Computed values

When zinc germanium dinitride [R3m] is calculated with TASK, the theoretical energy gap is 0.00 eV. Experiment gives ZnGeN2 (Pna21) a band gap of 3.4 eV (direct).
When GaInO$_3$ [R3c] (+1.6% biaxial strain parallel to (11-20)) is calculated with DFT-LDA, the cell volume per atom is 11.1 Å³/atom. In experiments on unstrained GaInO3 (P63/mmc), the volume is 11.42 Å³/atom (diffraction).
We ran GGA-PBEsol on AuMnSb [P4/nmm] (same cell size and shape as LiAuSb) and found that its N(E$_F$) is 0.886 states/eV per atom, its near-E$_F$ spin polarization is -51.33 % and its largest single-site spin moment (m$_{max}$) is 3.610 μ_B. As measured, unstrained AuMnSb (F-43m) has an ordered moment of 4.2 μB (for Mn).
We ran LAK on Nb$_2$ZrHf$_3$N$_6$ [P3m1] (+1.2% biaxial strain parallel to (0001)) and found that its theoretical energy gap is 0.00 eV.
We ran MACE-MPA-0 (machine-learned potential) on Cd2WMoO8 [P2] (-2.4% uniaxial strain along [001]) and found that its cell volume per atom is 13.2 Å³/atom.
We ran B3LYP on InCu3O2 [P2] (+3.6% biaxial strain in the (001) plane, other dimensions held) and found that its theoretical energy gap is 1.33 eV.
We ran DFT-LDA on Hf$_2$Ti$_3$C$_2$N$_3$ [Imm2] (+2% biaxial strain parallel to (001)) and found that its density of states within about 0.2 eV of the Fermi energy is 0.346 states/eV per atom.
We ran GGA-PBEsol on Sn$_2$Zn$_3$Pt$_3$ [Pmm2] (+1% biaxial strain parallel to (010)) and found that its distance from Sn to its farthest first-shell neighbor is 3.300 Å and its out-of-plane strain normal to (010) is -1.118 %.
When CuAu-I ordered In$_{0.5}$Ga$_{0.5}$As [P-4m2] is calculated with HSE, the theoretical smallest direct gap is 0.712 eV. In experiments on In0.5Ga0.5As (alloy, F-43m), the band gap is 0.72 eV (polycrystal, 300 K, direct, n = 5e16 to 2.5e18 cm-3, photoconductivity).
We ran r2SCAN+D3(BJ) on SnPtS4 [P2/m] and found that its mass density is 5.887 g/cm3, its mean nearest-neighbor separation is 2.422 Å, its a-axis lattice constant is 5.556 Å, its lattice parameter b is 3.609 Å, its c-axis length is 6.218 Å and its β angle of the conventional unit cell is 90.80 degrees.
We ran PW91 on Ti$_2$ZrHfN$_4$ [Pmmm] (+1.6% (010) biaxial strain, out-of-plane dimension fixed) and found that its density of states within about 0.2 eV of the Fermi energy is 0.434 states/eV per atom.
We ran PET-MAD-S 1.6 (machine-learned potential) on GaAu [Pnma] and found that its formation energy is -0.21 eV atom⁻¹.
When Au$_2$KBr$_3$ [Cmcm] is calculated with GGA-PBE, the mass density is 4.484 g/cm3, the mean nearest-neighbor separation is 2.671 Å, the a-axis lattice constant is 11.30 Å, the lattice parameter b is 14.25 Å, the c-axis length is 6.186 Å and the avg. NN distance at the K site (8 neighbors) is 3.634 Å.
When face-centered cubic platinum is calculated with DFT-LDA, the density of states within about 0.2 eV of the Fermi energy is 1.738 states/eV per atom, the ⟨v$_F$⟩ is 4.406 10⁵ m/s, the shear modulus (VRH average) is 69.85 GPa, the isotropic Young's modulus in the Voigt–Reuss–Hill (VRH) scheme is 194.6 GPa, the elastic stiffness coefficient c$_{11}$ is 373.6 GPa and the elastic stiffness coefficient c$_{12}$ is 267.5 GPa. Experimentally, it has a shear modulus of 64 GPa (approximate, sample dependent), a Young's modulus of 168 GPa (293 K), a C11 of 347 GPa (cubic, single crystal, 298 K) and a C12 of 250.7 GPa (cubic, single crystal).
We ran optB88-vdW on zinc silicon nitride [P3m1] and found that its formation energy is -0.59 eV atom⁻¹.
We ran PET-OMat-S (machine-learned potential) on Pt3NiGe2Si2 [Pm] (+1.5% biaxial strain in the (001) plane) and found that its cell volume per atom is 15.5 Å³/atom.
When Co3O4 [Fd-3m] is calculated with optB88-vdW (remark: not the ground state), the net spin moment is 0.43 μ_B/atom.
When Sn$_2$CdZnO$_6$ [Cm] (-1.5% uniaxial deformation along [001]) is calculated with GGA-PBE, the cell volume per atom is 14.0 Å³/atom.
When Hg$_3$SnSe$_2$Te$_2$ [Pm] is calculated with DFT-LDA (remark: doubtful: it includes the strain energy of another functional's geometry), the formation energy is -0.17 eV atom⁻¹.
When barium ferroniobate [P4/mmm] is calculated with CHGNet 0.3.0 (machine-learned potential) (remark: without LO-TO splitting), the highest phonon wavenumber at q = 0 (without LO–TO splitting) is 644 cm^-1.
When Ge3Si5 [Pmm2] is calculated with PET-OMat-S (machine-learned potential), the shear modulus (VRH average) is 54.19 GPa, the isotropic Young's modulus in the Voigt–Reuss–Hill (VRH) scheme is 130.7 GPa, the ν$_{VRH}$ is 0.206, the hardness (Vickers, empirical estimate) is 8.183 GPa, the longitudinal acoustic velocity (polycrystalline average) is 6.509 km/s and the v$_t$ (polycrystal) is 3.960 km/s.
We ran GGA-PBEsol on V2CSi [R-3m] and found that its mass density is 5.245 g/cm3, its mean nearest-neighbor separation is 2.152 Å, its a-axis lattice constant is 2.863 Å, its c-axis length is 19.00 Å and its avg. NN distance at the V site (3 neighbors) is 1.990 Å.
We ran PET-MAD-S 1.6 (machine-learned potential) on VTa2CN2 [P3m1] and found that its cell volume per atom is 10.3 Å³/atom.
We ran GGA-PBE on Na$_3$Cl$_2$Br [I4/mmm] (+1% biaxial strain parallel to (110)) and found that its cell volume per atom is 24.9 Å³/atom.